With DFT (r2SCAN), we obtain for orthorhombic CaAg (Cmcm) a volume of 27 Å³ per atom. In the lab, CaAg (Cmcm) shows a volume of 27.05 Å³/atom (diffraction). With r2SCAN+rVV10, we obtain for YSeS (Immm) a volume of 24 Å³ per atom. With DFT (r2SCAN), we obtain for tetragonal Ca3BN4 (P4/mmm) a volume of 14 Å³ per atom. Calculations on K3TlF4 (Fmm2) with DFT (r2SCAN) yield a volume of 20 Å³ per atom. With DFT (r2SCAN), we obtain for rhombohedral CsYS2 (R-3m) a volume of 29 Å³ per atom. With DFT (r2SCAN), we obtain for trigonal YBiCu2S4 (P3m1) a volume of 21 Å³ per atom. With DFT (r2SCAN), we obtain for ScAuGe (P63mc) a volume of 19 Å³ per atom. In the lab, it shows a volume of 18.34 Å³/atom (diffraction). With r2SCAN+U, we obtain for rhombohedral Li2CuCoO4 (R-3m) a volume of 8 Å³ per atom.